Au$_2$PbCl$_4$ (P4/mmm)
functional: HSE06 hybrid DFT
V/N: 29.7 Å³ per atom

lithium metaborate (P2$_1$/c)
functional: r2SCAN+rVV10
V/N: 8.9 Å³ per atom
expt.: volume = 9.26 Å³/atom (diffraction)

hexagonal samarium nickel germanide (SmNi3Ge2) (P6/mmm)
functional: DFT (PBE)
V/N: 15.5 Å³ per atom

BaAg2TiS4 (I-42m)
functional: r2SCAN meta-GGA
V/N: 24.1 Å³ per atom

Li3MnF6 (C2/m)
functional: r2SCAN+U
V/N: 9.8 Å³ per atom

Ta$_2$ICl (P$\bar{6}$)
functional: r2SCAN+rVV10
V/N: 28.2 Å³ per atom

La9Ni (Cmcm)
functional: DFT (PBE)
V/N: 34.2 Å³ per atom

tungsten(VI) oxide (P6mm)
functional: r2SCAN meta-GGA
V/N: 15.2 Å³ per atom
expt.: WO3 (P21/c): volume = 13.22 Å³/atom (diffraction)